Computed values

PBEsol+DMFT gives Ni$_8$CoFe$_3$ [#65] a largest paramagnetic-state d-shell local moment at long times of 2.458 μ_B and a maximum instantaneous local moment of a d shell of 2.704 μ_B.
MACE-MPA-0+D3(BJ) (machine-learned potential) predicts that ZnSnO$_2$ [#11] (under 15 GPa) has an average volume per atom of 12.5 Å^3/atom.
r2SCAN gives W4Ru2CoCu [Amm2] (-1% uniaxial strain along [001]) a cell parameter a of 2.757 Å, a b-axis lattice constant of 5.413 Å, a c lattice constant of 15.09 Å, a density of 15.64 g/cm3, a mean NN distance of 2.674 Å and a shortest Ru nearest-neighbour distance of 2.674 Å.
OFR2 gives HfCrCN [P3m1] (remark: not the ground state) an electronic density of states near the Fermi level (within about 0.2 eV) of 0.291 states/eV per atom, a spin polarisation near the Fermi level of 6.09 % and a maximum site-projected spin moment of 2.378 μ_B.
r2SCAN gives AlCo$_8$Ti$_3$ [#156] (remark: doubtful) a density of 7.214 g/cm3, a mean NN distance of 2.450 Å, a cell parameter a of 4.707 Å, a c lattice constant of 7.701 Å and a mean distance between the Co site and its first-shell neighbors of 2.533 Å.
r2SCAN predicts that ordered CoGa$_{0.8}$Al$_{0.2}$ [#123] (uniaxially strained by -0.75% along [110]) (remark: doubtful: the average over energy may be far from the value at the Fermi level itself, and can even change the other way) has an electronic density of states near the Fermi level (within about 0.2 eV) of 0.547 states/eV per atom.
HSE06+D3(BJ) predicts that Sn$_2$VS$_2$Te$_2$Se$_2$ [#12] has a total magnetic moment per atom of 0.20 Bohr magnetons per atom.
MACE-MPA-0 (machine-learned potential) predicts that PtRu$_2$Sc$_3$ [#123] has an average volume per atom of 16.9 Å^3/atom.
r2SCAN gives ordered Sr$_{0.2}$Ca$_{0.8}$Ag [#123] (-1% (001) biaxial strain) an electronic density of states near the Fermi level (within about 0.2 eV) of 0.685 states/eV per atom, an E$_{strain}$ of 1.272 meV/atom and a mean in-plane stress σ$_∥$ (positive = tensile) of -0.766 GPa.
PBEsol predicts that tetragonal Ti$_3$Bi$_4$O$_{12}$ (under 5 GPa) has a strong optical absorption onset E$_{onset}$ at 10 μm⁻¹ of 3.150 eV, an optical reflectivity at a wavelength of 589 nm of 26.26 %, a refractive index at 589 nm of 3.102, an imaginary refractive index (589 nm) of 0.000, a refractive index at 193 nm of 2.425 and an imaginary refractive index (193 nm) of 2.307. In experiments on Ti3Bi4O12 (phase not stated) at ambient pressure, the refractive index is 2.59 (single crystal).
PBEsol predicts that NiMnCoFe$_3$ [#99] (using the Fe$_3$CoPdNi cell parameters) has an electronic density of states near the Fermi level (within about 0.2 eV) of 1.289 states/eV per atom, a spin polarisation near the Fermi level of -28.09 % and a maximum site-projected spin moment of 2.801 μ_B.
HSEsol gives Al$_6$Co$_5$ [#71] a computed band gap of 0.00 eV.
AM05 gives Mo$_6$TaNb$_2$ [#12] an electronic density of states near the Fermi level (within about 0.2 eV) of 0.501 states/eV per atom.
sX-LDA predicts that an isolated sheet of ordered PbSe$_{0.5}$Te$_{0.5}$ (using the Sn$_2$SeTe cell parameters) has an optical absorption of the free-standing film at λ = 589 nm of 25.47 % and an optical absorption of the free-standing film at λ = 193 nm of 6.702 %.
TM gives BiPtBaO$_6$ [#163] (remark: doubtful: the average over energy may be far from the value at the Fermi level itself, and can even change the other way) an electronic density of states near the Fermi level (within about 0.4 eV) of 0.640 states/eV per atom.
PET-OMat-S (machine-learned potential) predicts that scheelite-type YVO4 [I41/a] (+2.4% biaxial strain in the (100) plane) has an average volume per atom of 12.5 Å^3/atom. Measurements on unstrained YVO4 (I41/amd) find a volume of 13.28 Å³/atom (diffraction).
PET-MAD-S 1.6 (machine-learned potential) gives SnPb$_7$Se$_8$ [#225] (-1% (001) biaxial strain) an E$_{strain}$ of 2.266 meV/atom and a mean in-plane stress σ$_∥$ (positive = tensile) of -1.295 GPa.
CAM-B3LYP predicts that GaIn$_2$PAs$_2$ [#6] has a computed band gap of 2.95 eV.
r2SCAN predicts that Al2SeS [P21/m] (on the lattice of Ga2SeS) has a computed band gap of 1.48 eV.
HSE06 gives Ba2TaTiO6 [P4/mmm] an E$_{form}$ of -3.11 eV/atom.
HISS gives Pt$_3$Rh [#221] (+2.4% (001) biaxial strain) an electronic density of states near the Fermi level (within about 0.2 eV) of 1.132 states/eV per atom, an average band velocity magnitude at E$_F$ of 4.251 10⁵ m/s, an E$_{strain}$ of 2.982 meV/atom and a mean in-plane stress σ$_∥$ (positive = tensile) of 1.817 GPa.
HSE06 gives Zn$_2$Ba$_3$O$_5$ [#71] a computed band gap of 1.51 eV.
MACE-MPA-0 (machine-learned potential) predicts that TaNbPb$_2$O$_6$ [#123] has an average volume per atom of 13.9 Å^3/atom.
PBEsol gives Cu$_5$Pd$_4$ [#71] an elastic Debye temperature θ$_D$ of 334.5 K.